GeSi2O6 (I-42m) by DFT (PBE) → calculated energy gap 4.79 eV
Be1 Ga2 S4 (I-42m) by HSEsol → calculated energy gap 3.42 eV
Ge1 Sc3 (Pm-3m) by DFT (PBE) → calculated energy gap 0.00 eV
Mo1 Na1 S2 (C2/c) by DFT (r2SCAN) → calculated energy gap 1.51 eV
Na2 O3 Ti1 (C2/c) by hybrid DFT (HSE06) → calculated energy gap 5.40 eV
4H diamond (carbon) (P6<sub>3</sub>/mmc) by hybrid DFT (HSE06) → calculated energy gap 5.74 eV [lab value: C (diamond, Fd-3m): band gap 5.6 eV (0 K)]
B<sub>2</sub>O<sub>3</sub> (boric oxide) (Cmcm) by hybrid DFT (HSE06) → calculated energy gap 7.36 eV [lab value: B2O3 (α, hexagonal, P3121): band gap 9.0 eV]
SnIBr (Pnma), start: r²SCAN by GW (G0W0 from r²SCAN) → calculated energy gap 3.47 eV
double perovskite Cs<sub>2</sub>BiInCl<sub>6</sub> by hybrid DFT (HSE06) → calculated energy gap 1.60 eV
Ga1 Mn1 Y1 (P4/nmm) by DFT (r2SCAN) → calculated energy gap 0.00 eV
Al3 Li5 O10 V2 (P1) by r²SCAN+U → calculated energy gap 1.47 eV
Mn2Rh3Sb (P-3m1) by DFT (r2SCAN) → calculated energy gap 0.00 eV
antifluorite dirubidium oxide (Fm-3m) by GW (G0W0 from r²SCAN) → calculated energy gap 3.09 eV
Au1 P1 S4 (C2/c) by DFT (r2SCAN) → calculated energy gap 1.58 eV
monoclinic germanium arsenide (C2/m) by r²SCAN+rVV10 → calculated energy gap 0.64 eV [lab value: band gap 0.8 eV (monoclinic layered, single crystal, 77 K, scanning tunnelling spectroscopy)]
Na2TaNbO6 (P21) by hybrid DFT (HSE06) → calculated energy gap 3.92 eV
Cu1 Ge1 Rh1 (Pnma) by DFT (r2SCAN) → calculated energy gap 0.00 eV
NaSbO2 (C2/c) by hybrid DFT (HSE06) → calculated energy gap 2.64 eV
Al2 As1 P1 (I-42d) by r²SCANh → calculated energy gap 2.29 eV
CsSrBr<sub>3</sub> (cesium strontium bromide) (P4/mbm) by hybrid DFT (HSE06) → calculated energy gap 5.66 eV
vacancy-ordered double perovskite rubidium hexabromopalladate (Fm-3m) by HSEsol → calculated energy gap 1.46 eV
Yb3Lu4O9 (C2/m) by hybrid DFT (HSE06) → calculated energy gap 1.16 eV
N3 Ta1 Th1 (Pm-3m) by hybrid DFT (HSE06) → calculated energy gap 0.90 eV
As1 Cd1 Cs1 (P4/nmm) by HSEsol → calculated energy gap 0.75 eV
Ca1 Ga2 Sr1 Zn2 (P-3m1), spin-unpolarized by DFT (r2SCAN) → calculated energy gap 0.00 eV
Cs2 Hf1 S3 (Cmcm) by r²SCANh → calculated energy gap 3.01 eV
BaBeSi2O6 (Cc) by hybrid DFT (HSE06) → calculated energy gap 4.97 eV
Sb2 Se2 Te1 (R-3m) by hybrid DFT (HSE06) → calculated energy gap 0.60 eV
Ca2 I6 Th1 (P-3m1) by hybrid DFT (HSE06) → calculated energy gap 0.77 eV
chalcopyrite copper iron sulfide by DFT (r2SCAN) → calculated energy gap 0.48 eV [lab value: band gap 0.53 eV]
Li<sub>2</sub>VO<sub>2</sub>F (lithium vanadium oxyfluoride) (P-3m1) by r²SCAN+U → calculated energy gap 1.15 eV
Ba1 Fe1 O6 Te1 (C2) by r²SCAN+U → calculated energy gap 0.41 eV